Simulation summary

B3N2P in I-4m2; PET-OMAD-S (machine-learned potential); elastic constant C44 282.5 GPa; Poisson's ratio (Hill average) 0.154; Vickers hardness (empirical estimate) 35.27 GPa; longitudinal speed of sound in a polycrystal 13.08 km/s; transverse speed of sound in a polycrystal 8.360 km/s; elastic Debye temperature 1393 K
TaNbMo2 intermetallic in P4/mmm; PET-OMAD-S (machine-learned potential); lowest optical phonon at the zone centre (negative if imaginary) 110.6 cm⁻¹
N2SiZn in R-3m, ε_biax = -0.8% in the (0001) plane; PET-OMAD-S (machine-learned potential); energy relative to the unstrained cell 2.060 meV/atom; mean in-plane stress, positive in tension -4.866 GPa
defect chalcopyrite Al2HgTe4; PET-OMAD-S (machine-learned potential); elastic constant C44 25.82 GPa; Poisson's ratio (Hill average) 0.247; longitudinal speed of sound in a polycrystal 3.010 km/s; transverse speed of sound in a polycrystal 1.744 km/s; elastic Debye temperature 182.3 K
B1 SeSr, ε_biax = -3.6% in the (001) plane; optB88-vdW; calculated band gap 2.03 eV [lab value: unstrained SeSr (NaCl type, Fm-3m): band gap 3.81 eV (single crystal, 2 K, indirect, X conduction band to Gamma valence band)]
δ′-NNb in P6_3/mmc, ε_biax = +1% in the (0001) plane; GGA-PBE; volume 11.0 Å³/atom [lab value: unstrained NNb (P63/mmc): volume 10.55 Å³/atom (diffraction)]
zirconium nitride ZrN in Fm-3m, constrained to the TiN lattice; r²SCAN; electron-phonon coupling constant λ 0.590; electrons' mean free path at 300 K 10.49 nm
CuAu-ordered InGaP2 in P-4m2; rSCAN; electron effective mass 0.11 m_e [lab value: InGaP2 (alloy, F-43m): electron mass 0.092 m_e (film, optically detected cyclotron resonance)]
Ag, +1.5% [001]/[110] shear strain; SCC-DFTB (tight binding); density of states within about 0.2 eV of the Fermi level 0.337 states/eV per atom; mean Fermi velocity 11.65 10⁵ m/s; energy relative to the unstrained cell -0.112 meV/atom; shear stress 0.055 GPa
antifluorite Li2S in Fm-3m; GGA-PBEsol; density 1.652 g/cm³; mean distance to the nearest neighbour 2.466 Å [lab value: density 1.66 g/cm³ (given as specific gravity)]
frankdicksonite (BaF2), at p = 5 GPa; HSE; calculated smallest direct gap 9.330 eV [lab value: BaF2 (Fm-3m) at ambient pressure: smallest direct gap 11.0 eV (far-UV reflectance)]
diamond (C), ε_biax = +1.6% in the (001) plane; RPBE; volume 5.9 Å³/atom [lab value: unstrained C (Fd-3m): volume 5.67 Å³/atom (323 K, diffraction)]
Mg4Ag3Au in Im-3m; GGA-PBEsol; density 7.317 g/cm³; mean distance to the nearest neighbour 2.834 Å; lattice constant a 6.545 Å; mean distance from Ag to its 8 nearest neighbours 2.834 Å; mean distance from Au to its 8 nearest neighbours 2.834 Å
C3Ca2MgN6 in C2/m; DFT-LDA; hole mass (harmonic mean over directions) 0.926 m_e; energy of mixing from CaCN2 and MgCN2 in the R-3m structure 10.96 meV/atom
CNNb2W2 in P4mm; GGA-PBEsol; resistivity at 300 K 22.4 μΩ cm
SrPd2Ge2 in I4/mmm; SCAN; volume 19.7 Å³/atom